cesium sodium bismuth chloride (Cs₂NaBiCl₆) (Fm3̄m)
functional: DFT-PBE
average volume per atom: 33.8 A^3/atom
expt.: volume 31.87 Å³/atom (298 K, diffraction)

Hf₂BaO₅ (I4/mcm)
functional: hybrid DFT (HSE06)
calculated direct band gap: 4.06 eV

tantalum tetratelluride (TaTe₄) (P4/mcc)
functional: DFT (r2SCAN)
ΔHf: -0.28 eV atom⁻¹

boron trioxide (B₂O₃) (Fdd2)
functional: TASK
calculated TASK lowest direct band gap minus fundamental band gap: 0.16 eV